Calculated properties

Experimentally, FePt (P4/mmm) has an ordered moment of 2.8 μB (for Fe, by neutron diffraction, on a bulk sample). At the GGA-PBEsol level, fct FePt shows an average DOS within approximately ±0.2 eV of the Fermi level of 0.638 states/eV per atom, an average Fermi velocity of 5.186 10⁵ m/s, a spin polarization near the Fermi level of -34.65 % and a largest atomic spin magnetic moment of 2.890 Bohr magnetons. At the LDA (VWN) level, ZrRhPdAg (space group Pmmm) shows an average DOS within approximately ±0.2 eV of the Fermi level of 0.204 states/eV per atom and an average Fermi velocity of 4.047 10⁵ m/s. At the r2SCAN+SOC level, BaZn3In (space group I4mm) shows an average DOS within approximately ±0.2 eV of the Fermi level of 0.552 states/eV per atom. According to HSE, Y2Co2RhSi (space group C2/m) has an average DOS within approximately ±0.2 eV of the Fermi level of 0.502 states/eV per atom. According to r²SCAN, In3N2P (space group I-4m2) has an average DOS within approximately ±0.2 eV of the Fermi level of 0.124 states/eV per atom. At the DFT-LDA level, Ni4InGe3 (space group Im-3m) shows an average DOS within approximately ±0.2 eV of the Fermi level of 0.499 states/eV per atom. According to SOGGA, Ni4MgSb (space group C2/m) (lattice fixed to that of Ni4ZnSb) has an average DOS within approximately ±0.2 eV of the Fermi level of 0.643 states/eV per atom. At the DFT-LDA level, HfPtZn2 (space group Fm-3m) shows an average DOS within approximately ±0.2 eV of the Fermi level of 0.384 states/eV per atom and an average Fermi velocity of 4.215 10⁵ m/s. At the HSE level, Zr2AuGa (space group P4/mmm) shows an average DOS within approximately ±0.2 eV of the Fermi level of 0.648 states/eV per atom and an average Fermi velocity of 4.552 10⁵ m/s. According to r2SCAN+D3(BJ), SrAl2 (space group P4/nmm) has an average DOS within approximately ±0.2 eV of the Fermi level of 0.190 states/eV per atom. When RuO2 (P42/mnm) is measured, the plasma energy is 5.22 eV (Drude term of Drude-Lorentz fit, bulk) and the plasma energy is 3.16 eV (in the basal plane, reflectivity). According to GGA-PBEsol, RuO2 (space group P42/mnm) has an average DOS within approximately ±0.2 eV of the Fermi level of 0.578 states/eV per atom, an isotropically averaged Drude plasma energy of 3.646 eV, an in-plane Drude plasma frequency of 3.641 eV, an intraband plasma frequency ω_p (E ∥ c) of 3.658 eV, a mean ρ_0 × λ over crystal directions of 11.70 10⁻¹⁶ Ω m² and an in-plane ρλ product of 11.99 10⁻¹⁶ Ω m². At the rev-vdW-DF2 level, Re3Ru5 (space group P-6m2) shows an average DOS within approximately ±0.2 eV of the Fermi level of 0.737 states/eV per atom.